{"formula": "TiVMoSi6", "sg": "P2", "xc": "PET-MAD-S 1.6 (machine-learned potential)", "ΔHf [eV/atom]": -0.47}
{"formula": "Heusler TiCo2Sn", "sg": "#225", "case": "at a pressure of 4.5 GPa", "xc": "DFT (PBEsol)", "net magnetic moment μ [μB per atom]": 0.50, "lab value": "TiCo2Sn (Heusler, L2_1, Fm-3m) at ambient pressure: saturation moment per atom = 0.472 μB"}
{"formula": "MgPbHfTiO6", "sg": "#216", "xc": "HSE06 hybrid DFT", "calculated band gap [eV]": 3.11}
{"formula": "PtCoOSe", "sg": "#160", "case": "+2.25% strain applied along the [1-100] axis", "xc": "MACE-MPA-0 (machine-learned potential)", "remark": "doubtful: it relaxed to a cell whose proportions differ from the given one's by over 8%", "E(ε) − E(0) [meV per atom]": -0.300, "σ (uniaxial, tension positive) [GPa]": -0.214}
{"formula": "Be2YNbSi2", "sg": "#164", "case": "+1% (0001) biaxial strain", "xc": "DFT (PBEsol)", "DOS within ~0.2 eV of EF [states/eV per atom]": 0.209, "E(ε) − E(0) [meV per atom]": 2.518, "⟨σ∥⟩ (tension positive) [GPa]": 2.898}
{"formula": "HfGeO4", "sg": "#31", "xc": "DFT (PBEsol)", "maximum first-shell bond length around hafnium [angstrom]": 2.100}
{"formula": "ordered ZnS0.2Te0.8", "sg": "#160", "case": "-1.2% (0001) biaxial strain", "xc": "DFT (PBEsol)", "reciprocal of the direction-averaged inverse hole effective mass [mₑ]": 0.191, "E(ε) − E(0) [meV per atom]": 2.781, "⟨σ∥⟩ (tension positive) [GPa]": -1.344}
{"formula": "ordered Sr3Si0.5Ge0.5O", "sg": "#51", "case": "Pmma chemical order, 33% hetero-pairs", "xc": "DFT (PBE)", "crystallographic density Dx [g cm⁻³]": 4.170, "average nearest-neighbor distance [angstrom]": 2.688, "lattice parameter a [angstrom]": 7.161, "unit-cell edge length b [angstrom]": 10.17, "c-axis lattice parameter [angstrom]": 7.201}
{"formula": "Cs2SnI6", "sg": "Fm-3m", "case": "+2% uniaxial strain along [001], other dimensions held", "xc": "HSE06 hybrid DFT", "calculated band gap [eV]": 1.00}
{"formula": "InGa3As3Sb", "sg": "Cm", "case": "+4.5% uniaxial strain along [001]", "xc": "DFT-LDA", "E(ε) − E(0) [meV per atom]": 14.17, "σ (uniaxial, tension positive) [GPa]": 3.944}
{"formula": "LaZn3Si2", "sg": "#191", "case": "initial space group P63/mcm", "xc": "MACE-MPA-0 (machine-learned potential)", "ΔHf [eV/atom]": -0.21}
{"formula": "orthorhombic MnCoSi", "sg": "Pnma", "xc": "DFT (PBE)", "average volume per atom [A^3/atom]": 11.9, "lab value": "volume = 12.34 Å³/atom (diffraction)"}
{"formula": "Cd2BiCl", "sg": "#187", "xc": "DFT (PBE)", "DOS within ~0.2 eV of EF [states/eV per atom]": 0.269, "average band velocity magnitude at EF [10⁵ m/s]": 4.771}
{"formula": "ordered Hg0.5Zn0.5Te", "sg": "#6", "xc": "DFT (PBEsol)", "minimum nearest-neighbour distance for Hg [angstrom]": 2.730}
{"formula": "ZrO2", "sg": "P42/nmc", "xc": "DFT (PBEsol)", "static relative permittivity": 50.0, "lab value": "static permittivity = 26 (tetragonal, ceramic, 298 K, at 100 kHz)"}
{"formula": "Ga5PAs4", "sg": "R3m", "case": "-1% biaxial strain in the (0001) plane", "xc": "r2SCAN+D3(BJ)", "calculated band gap [eV]": 0.89, "lab value": "unstrained Ga5PAs4 (alloy, F-43m): band gap = 1.62 eV (300 K)"}
{"formula": "HfPbSi2O8", "sg": "#119", "xc": "DFT (PBE)", "average volume per atom [A^3/atom]": 11.5}
{"formula": "PbCl2", "case": "2D sheet, uniaxial strain of +1% parallel to the shortest primitive vector, no Poisson relaxation", "xc": "HSE06 hybrid DFT", "E_vac − E_CBM [eV]": 3.89}
{"formula": "ZnSiO3", "sg": "#155", "xc": "MACE-MPA-0 (machine-learned potential)", "remark": "without LO-TO splitting", "highest optical phonon frequency at Γ [cm-1]": 784}
{"formula": "ordered CdSn0.5Ge0.5O3", "sg": "#146", "case": "+1% (0001) biaxial strain", "xc": "r2SCAN meta-GGA", "me* [mₑ]": 0.16}
{"formula": "MgCo6Ge3Si3", "sg": "#187", "case": "-2.4% (0001) biaxial strain", "xc": "DFT (PBEsol)", "calculated band gap [eV]": 0.00}
{"formula": "TiSn3O8", "sg": "#71", "xc": "DFT (PBE)", "maximum first-shell bond length around titanium [angstrom]": 2.025}
{"formula": "lacunar spinel Mo4GaSe8", "case": "+1.6% (001) biaxial strain", "xc": "DFT (PBEsol)", "average volume per atom [A^3/atom]": 20.3, "lab value": "unstrained Mo4GaSe8 (F-43m): volume = 20.17 Å³/atom (100 K, diffraction)"}
{"formula": "ferroelectric LiTaO3", "sg": "R3c", "case": "+2.4% biaxial strain in the (0001) plane", "xc": "DFT (PBE)", "E(ε) − E(0) [meV per atom]": 7.704, "⟨σ∥⟩ (tension positive) [GPa]": 4.869}